Calculated properties

With DFT (r2SCAN), we obtain for rhombohedral gallium phosphide (GaP) [R-3m] a volume of 20 Å³/atom. In the lab, GaP (F-43m) shows a volume of 20.24 Å³/atom (diffraction).
Calculations on orthorhombic SnGe3SSe3 [Pmm2] (8 GPa) with PET-OMat-S (machine-learned potential) yield a volume of 21 Å³/atom.
With PET-MAD-S 1.6 (machine-learned potential), we obtain for tetragonal ordered Hf0.5Ti0.5O2 [P-4m2] a volume of 11 Å³/atom.
With DFT (PBEsol), we obtain for Ti5Nb2NiSi8 [Pm] (+2% biaxial strain in the (001) plane) a volume of 15 Å³/atom.
With DFT (PBE), we obtain for Au2In [Amm2] (-1.5% biaxial strain in the (001) plane) a volume of 20 Å³/atom.
Calculations on tetragonal Al2NbRu3 intermetallic [P4/mmm] with DFT (PBEsol) yield a volume of 14 Å³/atom.
Calculations on monoclinic ordered In2S1.5Se1.5 [P2/m] ((001) in-plane biaxial strain of -1.5%) with r2SCAN+D3(BJ) yield a volume of 24 Å³/atom.
Calculations on orthorhombic La3CoNi2 intermetallic [Pnma] with DFT (PBE) yield a volume of 22 Å³/atom.
Calculations on LiScSTe [Pmm2] (-1% biaxial strain in the (001) plane) with revTPSS yield a volume of 22 Å³/atom.
With SevenNet-0+D3(BJ) (machine-learned potential), we obtain for tetragonal CuInGeSe4 [I-4] ((001) in-plane biaxial strain of -2%) a volume of 24 Å³/atom.
With DFT (r2SCAN), we obtain for monoclinic ordered CdS0.5Se0.5 [Cm] a volume of 27 Å³/atom.
With rev-vdW-DF2, we obtain for orthorhombic tungsten telluride (WTe2) [Pmn2_1] ((001) in-plane biaxial strain of -2.4%) a volume of 25 Å³/atom.
Calculations on MgZrTa2O8 [Cm] (+3% biaxial strain in the (001) plane) with DFT (PBE) yield a volume of 14 Å³/atom.
Calculations on AlIn3N4 [Pm-3m] with DFT (LDA) yield a volume of 12 Å³/atom.
With PBE+D3(BJ), we obtain for TaNbW2S4Se4 [P-6m2] (+0.8% biaxial strain in the (0001) plane) a volume of 20 Å³/atom.
With DFT (PBEsol), we obtain for trigonal ordered Ta0.5Nb0.5N [P3m1] a volume of 13 Å³/atom.
With PET-OMat-S (machine-learned potential), we obtain for CdZnS2 [Pm] (+0.75% biaxial strain in the (001) plane) a volume of 23 Å³/atom.
With SevenNet-0 (machine-learned potential), we obtain for cubic lithium oxide (Li2O) [Fm-3m] (4.5 GPa) a volume of 8 Å³/atom. In experiments on Li2O (Fm-3m) at ambient pressure, the volume is 8.26 Å³/atom (diffraction).
With rev-vdW-DF2, we obtain for trigonal GeSb4Te7 a volume of 32 Å³/atom.
With DFT (PBE), we obtain for monoclinic ordered Cs0.5Rb0.5I4 [Pc] ((001) in-plane biaxial strain of +2%) a volume of 53 Å³/atom.
With DFT (r2SCAN), we obtain for cubic strontium hafnium tin oxide (Sr2HfSnO6) [Fm-3m] a volume of 14 Å³/atom.
Calculations on FeVO4 [Cmmm] with DFT (LDA) yield a volume of 9 Å³/atom. Experiment gives FeVO4 (Cmcm) a volume of 11.86 Å³/atom (diffraction).
With DFT (PBE), we obtain for trigonal GaB2N2As [P3m1] (2.5 GPa) a volume of 10 Å³/atom.
With DFT (r2SCAN), we obtain for rhombohedral zirconium ruthenium nitride (ZrRuN2) [R-3m] a volume of 11 Å³/atom.